Calculated properties

Within r2SCAN+rVV10, orthorhombic Ba₂ZnSb₂ (space group Ibam) is found to have a V/N of 35.6 Å^3/atom. In experiments on it, the volume is 35.37 Å³/atom (200 K, diffraction).
tetragonal B₂AsP(211) surface (space group I4̄2d) was studied in r2SCAN+rVV10 (remark: may be polar), where its surface energy equals 2.08 J m⁻².
cubic lithium iron(III) oxide (LiFeO₂) (space group Fd3̄m) was studied in r2SCANh, where its net magnetization equals 1.25 μ_B/atom.
tetragonal MgIn₂SeS₃ (space group P4₁) was studied in an optimally tuned hybrid with spin-orbit coupling, where its calculated band gap equals 2.08 eV.
Within r2SCAN, LaNb7O19 (space group P321) is found to have a V/N of 12.6 Å^3/atom. In the lab, LaNb7O19 (P321) shows a volume of 12.58 Å³/atom (diffraction).
rhombohedral La₂Zn₁₇ (space group R3̄m) (slab: large) was studied in RPBE, where its H adsorption energy (RPBE) equals -0.13 eV.
Within HSE06, trigonal ZnAlCrS₄ (space group P3m1) is found to have a calculated band gap of 0.78 eV.
Within r2SCAN, hexagonal KTi₃Mo₁₀S₂₆ (space group P6̄) is found to have an E_form of -1.07 eV atom⁻¹.
Within r2SCAN+U, Fe2O3 (space group Imma) is found to have a V/N of 11.0 Å^3/atom. Measurements on Fe2O3 (R-3c) find a volume of 10.06 Å³/atom (diffraction).
rhombohedral RbNaO (space group R3̄m) was studied in r2SCAN+rVV10, where its V/N equals 20.2 Å^3/atom.
tetragonal LiBiMgO₄(001) surface (space group P4₁22) was studied in r2SCAN+rVV10, where its surface energy equals 1.14 J m⁻².
hexagonal Y₃Hf₂N₅ (space group P6₃/mmc) was studied in r2SCAN, where its calculated band gap equals 0.00 eV.
monoclinic CaV₃O₆ (space group C2/m) was studied in r2SCAN, where its net magnetization equals 0.00 μ_B/atom.
The (10-11) surface of Ti4SiN3 (space group P63/mmc) was studied in r2SCAN, where its surface energy equals 1.93 J m⁻².
Th10Pt8Sn5 (space group I4/mcm) was studied in r2SCAN, where its V/N equals 25.2 Å^3/atom.
Within HSE06, tetragonal Be₅Al₆Si₅As₁₆ (space group P4̄) is found to have an E_form of -0.38 eV atom⁻¹.
orthorhombic Nb₂B₃(170) surface (space group Cmcm) was studied in r2SCAN, where its work function φ equals 4.43 eV.
rhombohedral CuSc₇Zr₄N₁₂ (space group R3̄m) (rich: N) was studied in r2SCAN, where its surface energy γ of the lowest-energy face in its most stable termination at the nitrogen-rich limit equals 1.34 J m⁻² and its work function Φ for the most stable facet and termination at the N-rich limit equals 3.62 eV.
tetragonal Zn₄Sb₂Te₃ (space group P4̄m2) was studied in r2SCAN+rVV10, where its V/N equals 29.8 Å^3/atom.
zinc-blende beryllium polonide was studied in HSE06, where its calculated minimum vertical gap between the valence and conduction bands equals 2.52 eV.
Within DD-RSH-CAM with spin-orbit coupling, cubic bismuth oxide (Bi₂O₃) (space group Fd3̄m) is found to have a calculated band gap of 4.28 eV. Experimentally, Bi2O3 (α, P21/c) has a band gap of 2.84 eV (powder).
hexagonal Rb₃Ni₃In₅ (space group P6̄m2) was studied in r2SCAN+rVV10, where its V/N equals 35.7 Å^3/atom.
Within r2SCAN, Gd16MnSi7O40 (space group P1) (remark: the magnetic order is undecided) is found to have a magnetisation μ0M of 0.43 T.
hexagonal Hf₄CdGaBi₂N₂ (space group P6₃/mmc) was studied in r2SCAN, where its ρ_calc equals 11.38 g/cc, its energy of cohesion equals 5.20 eV atom⁻¹ and its density of states at the Fermi energy equals 0.316 per eV per atom.